Calculated properties

compound, symmetry, system, observed, theory, result
CdBa2Se3, Pnma, -, -, HSE06, calculated minimum direct energy gap 2.58 eV; calculated band gap with SOC 2.46 eV
Ru5TaSi4, P4/mmm, -, -, r²SCAN, density 10.20 g/cm^3; decomposition energy (negative if stable) 18 meV atom⁻¹; crystal binding energy relative to isolated atoms 6.43 eV/atom; DOS at the Fermi level 0.35 per eV per atom
W2Ta3, I4/mmm, (105)-oriented surface, -, PBEsol, specific surface energy 3.0 J/m^2
γ-Ca2GeO4, -, -, -, r2SCAN+rVV10, net magnetization 0.0 μB/atom
Ta4Ca5O15, P-3c1, -, -, "derived from HSE06, and from the study of self-trapping (r2SCAN, with the carrier's self-interaction removed), with any spin-orbit correction", calculated band gap (including any spin-orbit correction) minus the self-trapped electron level depth 4.02 eV
PtIr, R-3m, neutral missing Pt atom (v_Pt), -, r2SCAN with the RPA's correction, RPA-corrected platinum vacancy formation energy 0.99 eV
Sc3InS6, C2/c, -, -, r²SCAN, calculated minimum direct energy gap 1.67 eV
LiCu23Ta8Se32, P-42m, -, -, r2SCANh, calculated band gap E_g 2.4 eV
Th2Cu2In, Cmmm, -, -, PBEsol, incompressibility 87 GPa
Hf2TiN, Immm, (103) surface, -, r²SCAN, E_vac − E_F 3.7 eV
SrSeO4, P21/c, -, volume 14.52 Å³/atom (diffraction), r²SCAN, average volume per atom 15 Å3/atom
Cd2Nb2O7, Fd-3m, compare: mixture, volume 12.67 Å³/atom (diffraction), PBEsol, volume V from the PBE functional revised for solids (PBEsol) 12.64 Å3/atom; E_form at the PBEsol level -2.148 eV/atom
Au2CoO5, P-1, (001)-oriented surface, -, r²SCAN, "r2SCAN E_ads(H2, molecular) -0.06 eV"
Sn2Pd3P, Cmc21, -, -, r²SCAN, average volume per atom 18 Å3/atom
Pd2YSi2, I4/mmm, (101)-oriented surface, -, PBEsol, E_vac − E_F 3.5 eV
Cu16BiP15N32, I-4, -, -, r2SCANh, average volume per atom 10 Å3/atom